How well do first-principles methods describe C7H5ONS (P21)?

Volume: calculated: r2SCAN+rVV10 10.55 Å³/atom | expt.: 10.97 Å³/atom (165 K, diffraction)